Crystal & Space group & Case & experiment & Theory & Remark & Calculated E_g [eV] \\
\hline
osmium(IV) sulfide (OsS2) & Pnnm & - & OsS2 (pyrite, Pa-3): optical gap 2.0 eV (polycrystal) & GGA-PBEsol & doubtful: the gap is so narrow that the bands may be crossed or inverted & 0.10 \\
Ca2 N2 Zn1 & I4/mmm & - & band gap 1.6 eV (crystalline Ca2 N2 Zn1, powder) & GW (G0W0 from PBE) & - & 1.52 \\
stishovite (silicon(IV) oxide) & P4_2/mnm & at 2.5 GPa & SiO2 (P42/mnm) at ambient pressure: optical gap 8.75 eV (single crystal, 290 K, optical absorption threshold) & GW (G0W0 from PBE) & - & 8.09 \\
EuGe2-type calcium disilicide & - & - & CaSi2 (6-layer polytype, R-3m): band gap 0 eV (metallic, no gap) & vdW-DF-C09 & - & 0.00 \\
zinc-blende carborundum & - & biaxially strained by +4.5% in the (110) plane & unstrained SiC (β (cubic, diamond-type), F-43m): band gap 2.2 eV & LDA & - & 1.04 \\
vacancy-ordered double perovskite cesium hexachlorostannate(IV) & Fm-3m & biaxially strained by -1% in the (001) plane & unstrained Cs2SnCl6 (cubic vacancy-ordered double perovskite, Fm-3m): optical gap 3.97 eV (powder, UV-visible reflectance/absorption) & WC & - & 2.60 \\
FeSi-type PtAl & - & at 5 GPa & PtAl (cubic chiral B20 (FeSi type), P213) at ambient pressure: band gap 0 eV (metallic, no gap) & LDA & - & 0.00 \\
zinc-blende AlP & F-43m & - & band gap 2.42 eV (298 K) & LDA (VWN) & - & 1.46 \\
Lu1 Rb1 Te2 & R-3m & - & - & HSE06@PBE & - & 1.97 \\
Al1 As4 Ga2 In1 & I-42m & - & - & PBE0@PBE & - & 1.82 \\
B2 Co2 La1 & I4/mmm & uniaxial strain ε = +2% along [001] & unstrained B2 Co2 La1 (I4/mmm): band gap 0 eV (metallic, no gap) & GGA-PBEsol & - & 0.00 \\
CdHgTe2 & P3m1 & - & - & LAK & doubtful: so small a gap may close between the k-points & 0.05 \\
Cd2 Mg1 Te3 & I-4m2 & - & - & HSE06@PBE & - & 1.97 \\
wurtzite boron monophosphide & - & - & BP (zinc blende, F-43m): band gap 2.0 eV & GW (G0W0 from PBE) & - & 1.65 \\
w-BN & P63mc & -3.6% biaxial strain in the (10-10) plane, other dimensions held & unstrained BN (phase not stated): band gap 6.0 eV & GGA-PBEsol & - & 4.81 \\
zinc-blende AlAs & F-43m & - & band gap 2.2 eV (zinc blende, 300 K) & GGA-PBE & - & 1.46 \\
cubic rhenium(VI) oxide & - & at 20 GPa & ReO3 (Pm-3m) at ambient pressure: band gap 0 eV (a metal, no gap) & rev-vdW-DF2 & - & 0.00 \\
Al1 B2 N2 P1 & I-4m2 & uniaxial strain ε = -3.6% along [100] & - & GGA-PBE & - & 0.58 \\
magnesium germanium nitride (MgGeN2) & R-3m & - & MgGeN2 (Pna21): band gap 4.28 eV (film, optical transmittance) & GGA-PBEsol & - & 2.38 \\
Cd1 Mg1 Te2 & R3m & - & - & HSE06@PBE & - & 2.10 \\
Al2 As1 P1 & P-4m2 & biaxially strained by +4.5% in the (001) plane & - & GW (G0W0 from PBEsol) & - & 1.56 \\
Zn2SSe & P3m1 & -0.8% biaxial strain in the (0001) plane & - & mBJ & - & 3.06 \\
Al1 In1 Sb2 & P-4m2 & - & - & GGA-PBEsol & - & 0.48 \\
γ''-NbNi3 & I4/mmm & - & - & LDA & - & 0.00 \\